First-principles data

* V2O5 (P21/m), no spin: r²SCAN+U+rVV10 cell volume per atom 12 Å^3/atom; vs expt.: V2O5 (Pmmn): volume 12.80 Å³/atom (292 K, diffraction)
* InGa3S4 (P21/m, No. 11): r²SCAN+rVV10 cell volume per atom 23 Å^3/atom